Simulation summary

Within r2SCAN meta-GGA, Li4Fe3GaO8 (R-3m) is found to have a max. atomic moment of 3.91 μB, a saturation magnetisation μ_0M_s of 0.00 T and an energy advantage of parallel spin alignment over the best alternative arrangement of -10 meV per magnetic atom.
Zr2CuSi (No. 11) was studied in r2SCAN meta-GGA, where its max. atomic moment equals 0.12 μB, its saturation magnetisation μ_0M_s equals 0.07 T and its unsigned degree of spin polarisation at E_F equals 1 %.
V6O5F19 (No. 8) was studied in r2SCAN+U+rVV10, where its max. atomic moment equals 0.74 μB, its saturation magnetisation μ_0M_s equals 0.00 T and its energy advantage of parallel spin alignment over the best alternative arrangement equals -3 meV per magnetic atom.
Within r2SCAN meta-GGA, La2O (No. 227) is found to have a max. atomic moment of 0.12 μB, a saturation magnetisation μ_0M_s of 0.18 T and an unsigned degree of spin polarisation at E_F of 9 %.
Within r2SCAN+U, tetragonal perovskite potassium trifluorochromate(II) is found to have a max. atomic moment of 3.10 μB, a saturation magnetisation μ_0M_s of 0.00 T and an energy advantage of parallel spin alignment over the best alternative arrangement of -3 meV per magnetic atom. Experiment gives KCrF3 (C2/m) an ordered moment of 3.34 μB (for Cr, at 10 K, by neutron diffraction, on a polycrystal).
Within r2SCAN+U, Ga4VO8 (No. 12) (remark: the magnetic order is undecided) is found to have a max. atomic moment of 0.82 μB, a saturation magnetisation μ_0M_s of 0.08 T and an energy advantage of parallel spin alignment over the best alternative arrangement of 0.0 meV per magnetic atom.
Within r2SCAN meta-GGA, cesium hexabromotungstate(IV) (No. 139) is found to have a max. atomic moment of 1.30 μB and a saturation magnetisation μ_0M_s of 0.00 T.
double perovskite Ba2NiMoO6 (No. 225) was studied in HSE06 hybrid DFT, where its max. atomic moment equals 1.74 μB, its saturation magnetisation μ_0M_s equals 0.00 T and its energy advantage of parallel spin alignment over the best alternative arrangement equals -12 meV per magnetic atom. As measured, it has an ordered moment of 2.04 μB (for Ni, neutron powder diffraction).
Within DFT (PBEsol), MnFe2B4 (Immm) (remark: the magnetic order is undecided) is found to have a max. atomic moment of 1.30 μB, a saturation magnetisation μ_0M_s of 0.12 T, an unsigned degree of spin polarisation at E_F of 57 % and an energy advantage of parallel spin alignment over the best alternative arrangement of -25 meV per magnetic atom.
Magnéli phase V5O9 was studied in r2SCAN+U, where its max. atomic moment equals 1.42 μB, its saturation magnetisation μ_0M_s equals 0.58 T, its unsigned degree of spin polarisation at E_F equals 100 % and its energy advantage of parallel spin alignment over the best alternative arrangement equals 10 meV per magnetic atom.
Within r2SCAN+U+rVV10, Sr2FeO3Br (No. 129) is found to have a max. atomic moment of 3.76 μB, a saturation magnetisation μ_0M_s of 0.00 T and an energy advantage of parallel spin alignment over the best alternative arrangement of -186 meV per magnetic atom.
Lu2V2O7 (No. 12) was studied in HSE06 hybrid DFT (remark: the magnetic order is undecided), where its max. atomic moment equals 0.80 μB, its saturation magnetisation μ_0M_s equals 0.15 T and its energy advantage of parallel spin alignment over the best alternative arrangement equals 0.0 meV per magnetic atom. As measured, Lu2V2O7 (Fd-3m) has an ordered moment of 0.95 μB (powder, for V, 5 K, SQUID saturation moment per V). As measured, Lu2V2O7 (pyrochlore, Fd-3m) has a saturation moment per atom of 0.169 μB (4.2 K).
CrS (P63/mmc) was studied in r2SCAN meta-GGA, where its max. atomic moment equals 3.34 μB, its saturation magnetisation μ_0M_s equals 0.00 T, its unsigned degree of spin polarisation at E_F equals 0.00 % and its energy advantage of parallel spin alignment over the best alternative arrangement equals -84.7 meV per magnetic atom. As measured, CrS (monoclinic, C2/c) has an ordered moment of 3.4 μB (for Cr, neutron diffraction).
Within r2SCAN meta-GGA, Mg2Co5GeB2 (No. 127) (remark: the magnetic order is undecided) is found to have a max. atomic moment of 0.44 μB, a saturation magnetisation μ_0M_s of 0.00 T, an unsigned degree of spin polarisation at E_F of 0.00 % and an energy advantage of parallel spin alignment over the best alternative arrangement of -4 meV per magnetic atom.
Within r2SCAN meta-GGA, ZrCuAl (No. 74) is found to have a max. atomic moment of 0.60 μB, a saturation magnetisation μ_0M_s of 0.25 T, an unsigned degree of spin polarisation at E_F of 3 % and an energy advantage of parallel spin alignment over the best alternative arrangement of 28 meV per magnetic atom.
SrMn7O12 (Im-3) was studied in r2SCAN meta-GGA, where its max. atomic moment equals 3.37 μB, its saturation magnetisation μ_0M_s equals 1.56 T and its unsigned degree of spin polarisation at E_F equals 100 %.
Within r2SCAN meta-GGA, A-site-ordered perovskite AgCu3V4O12 is found to have a max. atomic moment of 0.53 μB and a saturation magnetisation μ_0M_s of 0.00 T.
Fe2InO4 (C2/m) was studied in r2SCAN meta-GGA, where its max. atomic moment equals 3.51 μB, its saturation magnetisation μ_0M_s equals 0.00 T and its energy advantage of parallel spin alignment over the best alternative arrangement equals -92 meV per magnetic atom.
Mn13Ge2 (P-1) was studied in r2SCAN meta-GGA, where its max. atomic moment equals 3.78 μB, its saturation magnetisation μ_0M_s equals 0.00 T, its unsigned degree of spin polarisation at E_F equals 0.00 % and its energy advantage of parallel spin alignment over the best alternative arrangement equals -148 meV per magnetic atom.
Within r2SCAN meta-GGA, Ti3Sb (I4/mcm) (remark: the magnetic order is undecided) is found to have a max. atomic moment of 0.28 μB, a saturation magnetisation μ_0M_s of 0.00 T, an unsigned degree of spin polarisation at E_F of 0.00 % and an energy advantage of parallel spin alignment over the best alternative arrangement of -1 meV per magnetic atom.
GaCr3S6 (No. 141) was studied in r2SCAN meta-GGA, where its max. atomic moment equals 2.68 μB, its saturation magnetisation μ_0M_s equals 0.00 T and its energy advantage of parallel spin alignment over the best alternative arrangement equals -3 meV per magnetic atom.
Within r2SCAN meta-GGA, Nb2Se2S (No. 11) (remark: the magnetic order is undecided) is found to have a max. atomic moment of 0.07 μB, a saturation magnetisation μ_0M_s of 0.01 T, an unsigned degree of spin polarisation at E_F of 6 % and an energy advantage of parallel spin alignment over the best alternative arrangement of 2 meV per magnetic atom.
Within r2SCAN meta-GGA, Fe5Si3 (No. 193) is found to have a max. atomic moment of 2.45 μB, a saturation magnetisation μ_0M_s of 0.00 T, an unsigned degree of spin polarisation at E_F of 0.00 % and an energy advantage of parallel spin alignment over the best alternative arrangement of -11 meV per magnetic atom. In the lab, it shows an ordered moment of 1.55 μB (D8_8 (Mn5Si3 type), for Fe, 0 K, 6g site) and a saturation magnetisation of 0.75 T.
Within r2SCAN+rVV10, Ho5Al2Bi2 (No. 64) (remark: 4f moments left out; the magnetic order is undecided) is found to have a max. atomic moment of 0.08 μB, a saturation magnetisation μ_0M_s of 0.03 T, an unsigned degree of spin polarisation at E_F of 3 % and an energy advantage of parallel spin alignment over the best alternative arrangement of 2 meV per magnetic atom.
Y2FeIr3 (No. 194) was studied in r2SCAN meta-GGA, where its max. atomic moment equals 3.10 μB, its saturation magnetisation μ_0M_s equals 0.00 T, its unsigned degree of spin polarisation at E_F equals 0.00 % and its energy advantage of parallel spin alignment over the best alternative arrangement equals -56.1 meV per magnetic atom.
Within r2SCAN meta-GGA, Ni7O8 (Fm-3m) is found to have a max. atomic moment of 1.57 μB, a saturation magnetisation μ_0M_s of 0.00 T and an energy advantage of parallel spin alignment over the best alternative arrangement of -168 meV per magnetic atom.
Within r2SCAN meta-GGA, 6H-BaFeO3 (P63/mmc) is found to have a max. atomic moment of 3.65 μB, a saturation magnetisation μ_0M_s of 0.62 T, an unsigned degree of spin polarisation at E_F of 100 % and an energy advantage of parallel spin alignment over the best alternative arrangement of 7 meV per magnetic atom. In the lab, BaFeO3 (cubic perovskite, Pm-3m) shows a saturation moment per atom of 0.7 μB (powder, in a saturating field, magnetisation).
Within HSE06 hybrid DFT, zircon-type praseodymium chromate(V) (remark: 4f moments left out) is found to have a max. atomic moment of 0.75 μB, a saturation magnetisation μ_0M_s of 0.00 T and an energy advantage of parallel spin alignment over the best alternative arrangement of -7 meV per magnetic atom.
Within r2SCAN+U, Fe5(PO4)4 (No. 2) (remark: the magnetic order is undecided) is found to have a max. atomic moment of 3.93 μB, a saturation magnetisation μ_0M_s of 0.16 T and an energy advantage of parallel spin alignment over the best alternative arrangement of -22 meV per magnetic atom.
Within r2SCAN meta-GGA, Sc2Cr2TiO8 (No. 12) is found to have a max. atomic moment of 2.28 μB, a saturation magnetisation μ_0M_s of 0.00 T and an energy advantage of parallel spin alignment over the best alternative arrangement of -45.3 meV per magnetic atom.
Within r2SCAN+rVV10, Ba3BiO6 (No. 14) is found to have a max. atomic moment of 0.21 μB, a saturation magnetisation μ_0M_s of 0.06 T, an unsigned degree of spin polarisation at E_F of 100 % and an energy advantage of parallel spin alignment over the best alternative arrangement of 26 meV per magnetic atom.
Within r2SCAN+rVV10, 1T-vanadium(IV) selenide (remark: the magnetic order is undecided) is found to have a max. atomic moment of 1.23 μB, a saturation magnetisation μ_0M_s of 0.20 T, an unsigned degree of spin polarisation at E_F of 83 % and an energy advantage of parallel spin alignment over the best alternative arrangement of 3 meV per magnetic atom.